Simulation summary

Q: What does r2SCAN-L give for RuMoVTa (P4mm, tetragonal) (ε_biax = +1% in the (100) plane)?
A: The volume per atom is 15.4 Å³/atom.

Task: estimate the r2SCAN result for AgSb₃S₆ (P1̄, triclinic) (keeping the AgBi₃S₆ lattice).
Answer: density of states within about 0.2 eV of the Fermi energy 0.463 states/eV per atom

Task: estimate the r2SCAN result for RhRuBaP₂ (I4̄m2, tetragonal).
Answer: 300 K lattice-scattering resistivity in the basal plane 20.21 μΩ·cm, ρ_ph(300 K) along c 73.21 μΩ·cm, electron-phonon coupling constant λ 0.290 and electron MFP at 300 K 9.635 nm

Task: estimate the DD-RSH-CAM result for rhombohedral boron nitride (ε_biax = -1% in the (0001) plane).
Answer: theoretical smallest valence-to-conduction band gap at the same k-point 7.399 eV
Measurements on BN (hexagonal layered, P63/mmc) find a smallest direct gap of 6.36 eV (film, 300 K, photocurrent excitation spectroscopy).